Q: What does r2SCAN meta-GGA give for In2Si2O7 (space group C2/m, monoclinic) (uniaxial strain ε = -0.8% along [010]) (remark: without LO-TO splitting)?
A: The highest phonon wavenumber at q = 0 (without LO–TO splitting) is 1151 cm^-1.
Measurements on unstrained In2Si2O7 (C2/m) find a highest zone-centre phonon of 1175 cm⁻¹ (infrared spectroscopy).

Task: estimate the DFT (PBEsol) result for ZrIrAgIn (space group F-43m, cubic) (same cell size and shape as ZrIrCuIn) (remark: without LO-TO splitting).
Answer: highest phonon wavenumber at q = 0 (without LO–TO splitting) 203 cm^-1

Task: estimate the DFT (PBEsol) result for Hf2CoN (space group Cmcm) (-2.4% uniaxial strain along [010], other dimensions held) (remark: without LO-TO splitting).
Answer: highest phonon wavenumber at q = 0 (without LO–TO splitting) 528 cm^-1

Task: estimate the HSE06 hybrid DFT result for BaMg2N2 (space group P-3m1) (remark: without LO-TO splitting).
Answer: highest phonon wavenumber at q = 0 (without LO–TO splitting) 507 cm^-1

Q: What does PET-OMAD-S (machine-learned potential) give for Y2AuCuGe2 (space group P3m1) (remark: without LO-TO splitting)?
A: The highest phonon wavenumber at q = 0 (without LO–TO splitting) is 218 cm^-1.

Task: estimate the HISS result for LaZnGa (space group P4/nmm, tetragonal) (remark: without LO-TO splitting).
Answer: highest phonon wavenumber at q = 0 (without LO–TO splitting) 185 cm^-1

Q: What does DFT (PBEsol) give for NaBeP (space group P-6m2, hexagonal) (remark: without LO-TO splitting)?
A: The highest phonon wavenumber at q = 0 (without LO–TO splitting) is 662 cm^-1.

Q: What does DFT (PBEsol) give for zinc-blende ZnSe (space group F-43m, cubic) (under 2 GPa) (remark: without LO-TO splitting)?
A: The highest phonon wavenumber at q = 0 (without LO–TO splitting) is 219 cm^-1.
As measured, ZnSe (zinc blende, F-43m) at ambient pressure has a highest zone-centre phonon of 205 cm⁻¹ (powder, 300 K, Raman scattering).

Task: estimate the rVV10 result for W2Ti2S7Se (space group P3m1, trigonal) (+3% isotropic strain within the (0001) plane) (remark: without LO-TO splitting).
Answer: highest phonon wavenumber at q = 0 (without LO–TO splitting) 390 cm^-1

Q: What does DFT (PBEsol) give for LaScCu2O4 (space group P-3m1, trigonal) (remark: without LO-TO splitting)?
A: The highest phonon wavenumber at q = 0 (without LO–TO splitting) is 716 cm^-1.

Q: What does DFT (PBEsol) give for CuAuIn2 (space group P4/mmm) (at 10 GPa) (remark: without LO-TO splitting)?
A: The highest phonon wavenumber at q = 0 (without LO–TO splitting) is 225 cm^-1.

Q: What does DFT (PBEsol) give for B2 RuAl (space group Pm-3m, cubic) (+0.75% isotropic strain within the (110) plane) (remark: without LO-TO splitting)?
A: The highest phonon wavenumber at q = 0 (without LO–TO splitting) is 324 cm^-1.